Calculated properties

Crystal	Space group	System	measured	Method	Remark	Result
Ta6WC7	C2/m	(100) facet, 9.8 Å thick	-	WC	-	electronic density of states near the Fermi level (within about 0.2 eV) 0.396 states/eV per atom
Ta2Ru2GaAl	Amm2	-	-	HISS	-	electronic density of states near the Fermi level (within about 0.4 eV) 0.433 states/eV per atom
palmierite-type Ba3Nb2O8	-	-	-	DD-RSH-CAM	-	theoretical maximum gap around the Fermi energy 7.696 eV; theoretical HOMO-LUMO energy gap ΔEHL 7.696 eV
zirconium(IV) sulfide	P21/m	(100) facet, 14.4 Å thick	ZrS2 (P-3m1): ionisation energy = 6.9 eV (single crystal, (001) face, photoemission threshold)	HISS	-	ionization potential 6.99 eV
NbMoSi2C4	P3m1	-	-	BEEF-vdW	-	electronic density of states near the Fermi level (within about 0.4 eV) 0.479 states/eV per atom
CdSnO2	P21/m	(100) facet, 11.9 Å thick	-	PBEsol	-	surface energy γ 0.63 J/m^2
Ti3AuAl2	P4/mmm	neutral titanium on the gold site (TiAu), pure-element reservoirs, 24-atom supercell	-	PET-MAD-S 1.6 (machine-learned potential)	-	energy of formation 0.70 eV
CoAlF6	R-3	substitutional tin on the aluminum site (SnAl), 1 out of 4	-	BLYP	-	electronic density of states near the Fermi level (within about 0.4 eV) 0.455 states/eV per atom; spin polarisation in the vicinity of the Fermi level -99.67 %; total spin magnetic moment of the cell 15 μB; largest single-site spin moment (m_max) 3.095 μB
Pd9Ag2Sn	P4/mmm	substitutional cadmium on the tin site (CdSn), 1 out of 4	-	PET-OMAD-S (machine-learned potential)	-	energy of substitution 1.16 eV
K2VBr6	-	(111) film, about 12 Å thick (on the ordered crystal's own axes), with Ag for the outermost K	-	HSE06	-	largest single-site spin moment (m_max) 1.061 μB
Cs2TlMnCl6	Fm-3m	(110) facet, 7.5 Å thick	-	HSE12s	-	net magnetization 0.40 μB/atom
Ti3TaC2N2	R-3m	neutral tantalum vacancy (VTa), calculated in a cell of 32 atoms	-	r2SCAN	-	average nearest-neighbor outward relaxation at the defect site 0.046 Å; max. displacement of host atoms 0.084 Å
InAlBi2	I-42d	(110) facet, 4.6 Å thick	-	rev-vdW-DF2	-	ionization potential 4.69 eV
Sr2Bi3	C2/m	-	-	BLYP	-	electronic density of states near the Fermi level (within about 0.4 eV) 0.411 states/eV per atom
BaSrMg2Si2	P4mm	neutral silicon vacancy (VSi) (site 2 of 2), calculated in a cell of 24 atoms	-	rSCAN	-	electronic density of states near the Fermi level (within about 0.4 eV) 0.352 states/eV per atom
triclinic thallium antimony sulfide	-	(100) facet, 8.6 Å thick	-	r2SCAN	-	ionization potential 5.22 eV
RbZn4P3	R-3m	substitutional antimony on the phosphorus site (SbP) (4-fold site), 1 out of 12	-	HSE06	-	theoretical maximum gap around the Fermi energy 0.858 eV; theoretical HOMO-LUMO energy gap ΔEHL 0.858 eV
AuIn8Bi2	-	(100) surface slab, ca. 8 Å thick, in the ordered crystal's own setting, outermost In sites occupied by Sn	-	v2-sregTM	doubtful	electronic density of states near the Fermi level (within about 0.2 eV) 0.697 states/eV per atom
Ta4InC3	P63/mmc	-	-	r2SCAN	-	E_f -0.64 eV atom⁻¹
Sc4Ir3	R-3m	(0001) facet, 7.3 Å thick	-	r2SCAN	-	electronic density of states near the Fermi level (within about 0.2 eV) 0.588 states/eV per atom
In3Ga2P4Sb	Cm	(010) surface, 8.2 Å film	-	PBEsol	-	theoretical Eg^dir 1.123 eV
KLiMgO2	C2/m	(100) surface, 9.3 Å film	-	HISS	-	theoretical Eg^dir 4.758 eV
bridgmanite (magnesium metasilicate)	Pnma	substitutional tellurium on the magnesium site (TeMg), 1 out of 8	-	r2SCAN	-	energy of substitution 11.15 eV
ZrTiSn	-	(001) surface slab, thickness ≈ 8 Å, indices referred to the ordered cell	-	HSE06	-	theoretical energy gap 0.00 eV